First-principles data

1. Ni3Ga4B3O15 in P1: PBE+U net magnetic moment 0.12 μB/atom
2. HfWO5 in I4mm, at 3 GPa: PBE calculated band gap 1.61 eV
3. LuFe4Al8 in I4/mmm: PBE formation energy -0.43 eV/atom
4. ordered Mg₀.₇₅Zn₀.₂₅S in C2/m: LAK calculated band gap 2.56 eV
5. In₂Ni₉Au in Cmmm, external pressure of 6 GPa: r²SCAN density of states within about 0.4 eV of the Fermi level 0.932 states/eV per atom, spin polarisation near the Fermi level -57.58 %, largest spin moment on one atom 0.497 μB
6. ordered In₁.₅Ga₀.₅S₃ in R3: SCAN (remark: doubtful: it includes the strain energy of another functional's geometry) formation energy -0.71 eV/atom
7. Ag2CoAl in P3m1, at 2.5 GPa: r²SCAN (remark: doubtful) mean Fermi velocity 6.232 10⁵ m/s
8. Mo2S3Se in P3m1: HSE06@PBE calculated band gap 1.16 eV; vs experiment: Mo2S3Se (alloy, P63/mmc): optical gap = 1.79 eV (1 layer, photoluminescence)
9. ordered Ge₁.₅Si₁.₅N₄ in Pm: BLYP calculated band gap 3.43 eV
10. Ge₂SbGaTe₅ in P3m1, -1.2% biaxial strain parallel to (0001): r²SCAN (remark: doubtful: the k-mesh, or the interpolation on it, may be too coarse) density of states within about 0.2 eV of the Fermi level 0.286 states/eV per atom
11. DyAl2 in Fd-3m: PBE (remark: not the ground state) density 5.845 g/cm³, mean distance to the nearest neighbour 2.952 Å, lattice constant a 7.895 Å, mean distance from the Dy site to its 16 nearest neighbours 3.309 Å; vs experiment: density = 5.965 g/cm³ (X-ray density), a = 7.842 Å (powder XRD)
12. CoPd in R-3m, -1% uniaxial strain along [0001]: PBEsol net magnetic moment 1.08 μB/atom; vs experiment: unstrained CoPd (phase not stated): saturation moment per atom = 1.16 μB